First-principles data

NbTiO4 (Cmmm)
functional: PET-MAD-S 1.6 (machine-learned potential)
volume: 11.1 Å³/atom

In2GaAlS6 (indium gallium aluminum sulfide) (R3)
functional: PET-OMat-S (machine-learned potential)
volume: 20.4 Å³/atom

W2Se3Te (Pmc2_1)
functional: PBE+D3(BJ)
volume: 21.0 Å³/atom

rock-salt BiY
functional: MACE-MPA-0 (machine-learned potential)
volume: 32.0 Å³/atom

MoSSe (P-3m1)
functional: MACE-MPA-0+D3(BJ) (machine-learned potential)
volume: 19.0 Å³/atom

GeSb2Se2Te2 (R-3m)
functional: DFT-r2SCAN
volume: 27.3 Å³/atom

rhombohedral GeTe
functional: DFT-PBE
volume: 27.9 Å³/atom
experiment: GeTe (Fm-3m): volume 27.27 Å³/atom (diffraction)

intermetallic YSc (P-6m2)
functional: DFT-PBEsol
volume: 27.4 Å³/atom

Ga5P4Sb (Imm2)
functional: DFT-PBE
volume: 22.4 Å³/atom

intermetallic VMoNi4 (C2/m)
functional: DFT-PBE
volume: 11.9 Å³/atom

Na2ZnHgAs2 (sodium zinc mercury arsenide) (P-4m2)
functional: DFT-r2SCAN
volume: 22.1 Å³/atom

zinc-blende GaP
functional: PBE+D3
volume: 20.8 Å³/atom
experiment: volume 20.24 Å³/atom (diffraction)

alpha-KHF2
functional: PBE+D3(BJ)
volume: 13.8 Å³/atom
experiment: volume 13.68 Å³/atom (diffraction)

ZrVC2 (P4/mmm)
functional: DFT-PBEsol
volume: 10.8 Å³/atom

B3 BeSe
functional: DFT-PBE
volume: 17.4 Å³/atom

SnSi3 (tin silicide) (Cm)
functional: PET-OMat-S (machine-learned potential)
volume: 23.9 Å³/atom

HfTiSe2Te2 (P2/m)
functional: PBE+D3(BJ)
volume: 24.7 Å³/atom

HfTiS4 (P21212)
functional: WC
volume: 19.8 Å³/atom

TiSiO4 (Cmmm)
functional: SevenNet-0 (machine-learned potential)
volume: 9.3 Å³/atom

In2AlGaN4 (indium aluminum gallium nitride) (Pm)
functional: SevenNet-0 (machine-learned potential)
volume: 13.5 Å³/atom

CsI3 (cesium iodide) (Pnma)
functional: DFT-r2SCAN
volume: 50.0 Å³/atom
experiment: volume 47.45 Å³/atom (diffraction)

Na2TaNbO6 (Fm-3m)
functional: DFT-PBEsol
volume: 12.2 Å³/atom

CuAgBr2 (copper silver bromide) (P-4m2)
functional: DFT-PBEsol
volume: 25.0 Å³/atom

intermetallic Pd2In3 (P-3m1)
functional: DFT-PBE
volume: 20.8 Å³/atom